Calculated properties

## GeSi3O8 (C2/m), +2% uniaxial strain along [001]
DFT-PBEsol results
longest Ge bond length in the first coordination shell: 1.918 Å
average transverse strain: -0.590 %

## CoPt (Pm-3m, No. 221)
DFT-PBEsol results
density of states within about 0.2 eV of the Fermi energy: 1.680 states/eV per atom
spin polarization ratio near the Fermi energy: -82.15 %
maximum site-projected spin moment: 1.920 μ_B
measured: CoPt (P4/mmm): ordered moment = 1.7 μB (powder, for Co, neutron diffraction)

## A15 V₃Si, -1% biaxial strain in the (001) plane
DFT-PBE results
D_calc: 5.821 g/cm^3
mean nearest-neighbour (NN) spacing: 2.387 Å
d_min(V–first shell): 2.276 Å
longest V bond length in the first coordination shell: 2.916 Å
lattice strain perpendicular to the (001) planes: 1.281 %
measured: unstrained V3Si (A15, Pm-3n): density = 5.67 g/cm³ (fast-neutron irradiated, hydrostatic weighing)

## MgGeO₃ (R32, No. 155)
DFT-PBE results
static dielectric constant: 12
measured: MgGeO3 (Pbca): static permittivity = 6.8 (polycrystal, microwave dielectric measurement)

## Rb₂ScAgBr₆ (Fm-3m, No. 225), +4.5% biaxial strain in the (111) plane, other dimensions held
optB88-vdW results
electron effective mass: 0.52 mₑ

## cubic AlAs
HSE06@PBE results
calculated band-gap energy: 2.1 eV
measured: band gap = 2.16 eV (approximate)

## TiPdAlAs (Pmn21), +1.6% uniaxial strain along [010]
DFT-PBE results
density of states within about 0.2 eV of the Fermi energy: 0.647 states/eV per atom
energy difference ΔE with respect to the unstrained lattice: 1.350 meV per atom
uniaxial stress σ (positive in tension): 1.636 GPa

## AlTaO₄ (C2/m, No. 12), +1.5% shear strain between [010] and [001]
DFT-PBE results
mean nearest-neighbour (NN) spacing: 1.884 Å
d_min(Al–first shell): 1.840 Å
longest Al bond length in the first coordination shell: 2.006 Å

## cubic AlP
DFT-PBE results
bulk elastic modulus: 83 GPa
measured: bulk modulus = 95 GPa

## Mo4S3Se3Te2 (P3m1)
rev-vdW-DF2 results
V/N: 21 Å³ per atom

## Co₂Ru₃Al₅ (Cmmm, No. 65)
PET-OMat-S (machine-learned potential) results
Voigt–Reuss–Hill shear modulus: 104.5 GPa
E_VRH: 263.9 GPa

## TlInBi₂F₈ (Cm, No. 8)
HSE06@PBE results
calculated band-gap energy: 4.3 eV

## Ga₃Sb₂P₅ (R3m, No. 160)
PET-OMAD-S (machine-learned potential) results
Voigt–Reuss–Hill shear modulus: 35.86 GPa
E_VRH: 91.01 GPa
ν (Hill average): 0.269
isotropic aggregate V_P: 4.908 km s⁻¹
polycrystalline transverse sound velocity: 2.759 km s⁻¹
Debye temperature from elastic constants: 329.1 K

## Sb2Te3, sheet
PBE0@PBE results
E_vac − E_VBM: 5.3 eV

## Ru₃Ni₅Ge₂Si₂ (P3m1, No. 156), -0.8% biaxial strain in the (0001) plane
MACE-MPA-0 (machine-learned potential) results
V/N: 12 Å³ per atom

## V2SSe3 (P3m1), -1% biaxial strain in the (0001) plane
PBE+D3(BJ) results
lattice constant a: 3.223 Å
cell length c: 12.21 Å
D_calc: 5.610 g/cm^3
mean nearest-neighbour (NN) spacing: 2.427 Å
d_min(V–first shell): 2.338 Å
longest V bond length in the first coordination shell: 2.491 Å

## AuCoAs (P-62m, No. 189)
DFT-PBE results
density of states within about 0.2 eV of the Fermi energy: 0.997 states/eV per atom
spin polarization ratio near the Fermi energy: -60.28 %
maximum site-projected spin moment: 1.046 μ_B

## Ti₅AlI₂ (I4/mmm, No. 139), -3% uniaxial strain along [001], other dimensions held
PBE+D3(BJ) results
mean nearest-neighbour (NN) spacing: 2.787 Å
d_min(I–first shell): 2.851 Å
longest I bond length in the first coordination shell: 2.851 Å

## NaSr₂SiI (P4mm, No. 99), +2% uniaxial strain along [001]
PBEsol+D3(BJ) results
remark: without LO-TO splitting
highest phonon wavenumber at q = 0 (without LO–TO splitting): 292 1/cm

## TiSi2O6 (C2)
DFT (r2SCAN) results
remark: doubtful
electron effective mass: 6.41 mₑ

## ZrSi₂O₆ (C2, No. 5)
AM05 results
electron effective mass: 0.81 mₑ

## Sc₂AsPO₈ (I-4m2, No. 119), +1.5% biaxial strain in the (001) plane
DFT (r2SCAN) results
directional harmonic mean hole mass ⟨1/m_h*⟩⁻¹: 3.113 mₑ
energy difference ΔE with respect to the unstrained lattice: 3.421 meV per atom
⟨σ_∥⟩ (tension positive): 3.602 GPa

## K₂TiO₃ (Immm, No. 71)
DFT-PBEsol results
Voigt–Reuss–Hill shear modulus: 50.74 GPa
E_VRH: 123.3 GPa
ν (Hill average): 0.215
isotropic aggregate V_P: 6.225 km s⁻¹
polycrystalline transverse sound velocity: 3.751 km s⁻¹

## NaLiFe₂Bi₂ (P4mm, No. 99)
MS2 results
net magnetization: 0.7 μB/atom

## SnPbCd₂Zn₄Te₈ (Pm, No. 6)
DFT (r2SCAN) results
V/N: 33 Å³ per atom

## C15 MgZn₂
DFT-PBEsol results
density of states within about 0.2 eV of the Fermi energy: 0.246 states/eV per atom

## Ruddlesden-Popper Ba2SnO4 (I4/mmm)
DFT-PBEsol results
lowest zone-centre optic mode frequency (negative when imaginary): 89.98 1/cm
average electronic part of the relative permittivity: 4.388
n_avg (long-wavelength limit, mean over directions): 2.095
birefringence n_∥ − n_⊥ relative to the optic axis: 0.031

## MoS₂, sheet
WC results
E_vac − E_VBM: 6.0 eV

## MgF₂ (Imma, No. 74), started as C2/m
PBE0 results
calculated band-gap energy: 9.3 eV
measured: MgF2 (P42/mnm): band gap = 12.0 eV

## zinc-blende SiGe (F-43m, No. 216)
DFT (LDA) results
ΔH_f: 0.0 eV/atom

## ZrO₂ (P4₂/nmc, No. 137), -3% biaxial strain in the (001) plane
GW (G0W0 from PBEsol) results
calculated minimum direct band gap: 5.982 eV
measured: ZrO2 (tetragonal, P42/nmc): smallest direct gap = 5.87 eV (film, nanostructure, 5 nm layers in Al2O3 nanolaminate, Al2O3 absorption subtracted, optical transmission and reflection)

## FeSi-type CoSi
DFT (r2SCAN) results
V/N: 11 Å³ per atom